DFT results

MgGa2O3Se (space group P1) by r2SCAN => lowest optical phonon at the zone centre (negative if imaginary) 126.3 cm⁻¹, mean electronic relative permittivity 3.944, long-wavelength refractive index (mean over directions) 1.986
La₂Ag₂O₅ (space group No. 12), at 4 GPa by PBEsol => density of states within about 0.2 eV of the Fermi level 0.277 states/eV per atom
YPt₂In (space group No. 225) by SevenNet-0 (machine-learned potential) => longitudinal speed of sound in a polycrystal 3.289 km/s, transverse speed of sound in a polycrystal 0.972 km/s, elastic Debye temperature 122.0 K
MgHg2Zn3Te6 (space group P3m1), -3.6% uniaxial strain along [0001] by DD-RSH-CAM => computed band gap 1.48 eV
LiZnAs (space group P4/nmm) by LDA => volume 16.4 Å³ per atom
ZrRuFeSn (space group No. 216), +0.8% uniaxial strain along [110] by rMS-RPBEl => volume 16.0 Å³ per atom
PdAg₂Sn₄ (space group No. 166) by r2SCAN+rVV10 => density of states within about 0.2 eV of the Fermi level 0.415 states/eV per atom
NaBeSb (space group No. 187) by r2SCAN (remark: doubtful) => electron effective mass 0.37 electron masses
In₃Al₂PSb₄ (space group No. 160) by r2SCAN+SOC => formation energy -0.27 eV per atom
Ag₂SiTe₃ (space group No. 15) by PBEsol (remark: without LO-TO splitting) => highest zone-center phonon 346 cm⁻¹
Ba₄SiGeTe₈ (space group No. 6) by SCAN+rVV10 => energy of mixing from Ba2SiTe4 and Ba2GeTe4 in the P21/m structure 0.638 meV/atom
tetragonal WO₃ (space group No. 130), +3% uniaxial strain along [110], other dimensions held by rev-vdW-DF2 => computed band gap 0.80 eV; vs experiment: unstrained WO3 (P21/c): band gap = 2.7 eV (indirect)
rutile GeO₂, +4.5% shear strain between [001] and [110] by r2SCAN+D3(BJ) => static dielectric constant 12.8; vs experiment: unstrained GeO2 (P42/mnm): static permittivity = 14.5 (single crystal, in the basal plane, infrared reflectance)
As₂O₃ (space group No. 159), at 2.5 GPa by PBEsol => volume 13.1 Å³ per atom; vs experiment: As2O3 (P21/c) at ambient pressure: volume = 15.41 Å³/atom (diffraction)
LiCuSc₂Te₄ (space group No. 121) by r2SCAN (remark: without LO-TO splitting) => highest zone-center phonon 289 cm⁻¹
tetragonal scheelite BiVO4 (space group I41/a), +2% uniaxial strain along [001], other dimensions held by r2SCAN => mean distance to the nearest neighbour 1.844 Å, shortest distance from Bi to its first shell of neighbours 2.433 Å, longest distance from Bi to its first shell of neighbours 2.516 Å
LiAg₄Cl₅ (space group No. 87) by SevenNet-l3i5 (machine-learned potential) => shear modulus (Hill average) 7.46 GPa, Young's modulus (Hill average) 21.00 GPa, elastic constant C11 43.20 GPa, elastic constant C12 30.20 GPa, elastic constant C13 36.92 GPa, elastic constant C33 56.83 GPa
Cs4In4PoTe3 (space group I4mm) by PET-MAD-S 1.6 (machine-learned potential) => lowest optical phonon at the zone centre (negative if imaginary) -34.40 cm⁻¹
LiAgAl₂Se₄ (space group No. 82) by PBEsol => formation energy -0.82 eV per atom
Ag₂In (space group No. 63) by r2SCAN => lattice constant a 9.007 Å, lattice constant b 5.240 Å, lattice constant c 4.811 Å, density 9.669 g/cm³, mean distance to the nearest neighbour 2.926 Å, shortest distance from In to its first shell of neighbours 2.950 Å
SnGe (space group No. 44) by r2SCAN (remark: without LO-TO splitting) => highest zone-center phonon 250 cm⁻¹
LiTi2IO6 (space group R3) by r2SCAN+rVV10 => electron effective mass 1.18 electron masses
InZrAg (space group No. 194) by PET-MAD-S 1.6 (machine-learned potential) => lowest optical phonon at the zone centre (negative if imaginary) 51.63 cm⁻¹
Zr₄O (space group No. 221) by r2SCAN => electron-phonon coupling constant λ 0.418, electrons' mean free path at 300 K 5.831 nm